Computed values

revTPSS predicts that PtPd3Ge2Si2 [Pm] has a density of states within about 0.2 eV of the Fermi energy of 0.247 states/eV per atom.
HSE06@PBE predicts that CaMgOS [R3m, No. 160] (remark: doubtful: the cell's symmetry or starting geometry may have kept it from a lower structure) has a calculated band gap of 3.29 eV.
DFT-PBE gives the sodium bismuth oxide NaBiO₂ [R-3m, No. 166] (+4.5% biaxial strain in the (10-10) plane) a lattice parameter a of 3.519 angstrom, a c-axis lattice parameter of 17.98 angstrom, a volumetric mass density of 6.603 g/cm³, a ⟨dNN⟩ of 2.446 angstrom, a shortest Bi nearest-neighbour distance of 2.427 angstrom and a distance from Bi to its farthest first-shell neighbor of 2.477 angstrom.
DFT-PBE gives ordered Sr₀.₅Ca₀.₅MnBi₂ [P4mm, No. 99] (-2.4% uniaxial strain along [100]) (remark: not the ground state) a c-axis lattice parameter of 11.06 angstrom, a volumetric mass density of 7.761 g/cm³, a ⟨dNN⟩ of 3.077 angstrom, a shortest Mn nearest-neighbour distance of 2.825 angstrom, a distance from Mn to its farthest first-shell neighbor of 2.850 angstrom and a mean lateral strain ε_lat of 0.875 %.
GW (G₀W₀@PBE) predicts that wurtzite copper monochloride [P6₃mc, No. 186] has a calculated band gap of 1.65 eV. Measurements on CuCl (F-43m) find a band gap of 3.4 eV.
DFT-PBEsol gives the lead platinum oxide Pb₄PtO₆ [R-3c, No. 167] (remark: without LO-TO splitting) a highest Γ-point phonon frequency of 530 cm-1.
DFT (LDA) predicts that ordered Si₀.₅Ge₀.₅ [P3m1, No. 156] (-1% uniaxial strain along [1-100]) has a mean lateral strain ε_lat of 0.194 %.
PET-MAD-S 1.6 (machine-learned potential) predicts that the gallium indium antimonide Ga₂InSb₃ [P3m1, No. 156] has an enthalpy of formation of -0.22 eV/atom.
DFT-r2SCAN predicts that the Ru-Co-Ni compound Ru₂CoNi [P3m1, No. 156] (on the lattice of Ru2IrNi) has a density of states within about 0.2 eV of the Fermi energy of 1.045 states/eV per atom, a degree of spin polarisation around EF of -22.38 % and a maximum local spin moment of 1.977 μ_B.
DFT-r2SCAN gives the gallium chloride Ga₄Cl₇ [R-3m, No. 166] (at 2 GPa) a ΔV/V of -9.923 %.
DFT (LDA) gives LaAuGa3 [I-4m2] an enthalpy of formation of -0.68 eV/atom.
DFT-PBEsol predicts that ordered Sn₀.₅Si₀.₂₅Ge₀.₂₅S₂ [Pmmm, No. 47] has a cell volume per atom of 21.0 Å^3/atom.